First-principles data

ordered In0.625Al0.375P0.5Sb0.5 in R3m, No. 160 (under biaxial strain of +1.6% in the (0001) plane) was studied in DFT (PBEsol), where its strain energy Es equals 4.980 meV atom⁻¹ and its mean in-plane stress σ∥ (positive = tensile) equals 1.756 GPa. Within HSE06 hybrid DFT, KLu2NbO6 in P2_1/c, No. 14 is found to have a calculated direct band gap of 5.008 eV. Within r2SCAN meta-GGA, NbV2Sn6 in C222, No. 21 is found to have an E_form of 0.07 eV/atom. ordered NbS0.5Se0.5Te in P3m1, No. 156 (P3m1 site ordering, fraction of unlike pairs = 20%) was studied in PET-OMAD-S (machine-learned potential) (remark: doubtful: it includes the strain energy of another functional's geometry), where its configurational energy relative to the ordered P3m1 structure containing 0% unlike pairs equals 0.491 meV atom⁻¹. Experiment gives InN (P63mc) a band gap of 0.7 eV (photoluminescence). wurtzite InN was studied in r2SCAN meta-GGA (remark: doubtful: the gap is so narrow that the bands may be crossed or inverted), where its calculated direct band gap equals 0.075 eV. Zr2N2Te in P-3m1, No. 164 (uniaxial strain ∥ [11-20]: -0.75%) was studied in HSE06 hybrid DFT, where its density of electronic states g(E) within roughly 0.2 eV on either side of the Fermi level equals 0.074 states/eV per atom. Within SCAN, Sn2SeSO10 in C2, No. 5 is found to have a calculated band gap of 2.92 eV. Within r2SCAN meta-GGA, YW4Cu3O12 in Im-3 is found to have a mean atomic volume of 10.9 Å3/atom. Within AM05, AlTe in Fm-3m, No. 225 is found to have a mean atomic volume of 24.2 Å3/atom. Within PET-MAD-S 1.6 (machine-learned potential), ordered Hf0.5Zr0.5Ga in C2, No. 5 is found to have an arithmetic mean of the Voigt and Reuss shear moduli of 71.61 GPa, an isotropic Young's modulus in the Voigt–Reuss–Hill (VRH) scheme of 177.8 GPa, an ω_max(Γ) of the simulation cell of 244.8 cm⁻¹, an energy relative to the I-4m2 ordering of 2.217 meV atom⁻¹, a Poisson's ratio from the Hill-averaged bulk and shear moduli of 0.241 and an isotropic aggregate VP of 4.825 km s⁻¹. Within PBEsol+U, Zn3V2O8 in C2/m, No. 12 is found to have a hole eff. mass (directional harmonic avg.) of 2.117 m0. Within HSE06 hybrid DFT, Mg4Ge3Se5Te2 in R3m, No. 160 is found to have a calculated direct band gap of 1.431 eV.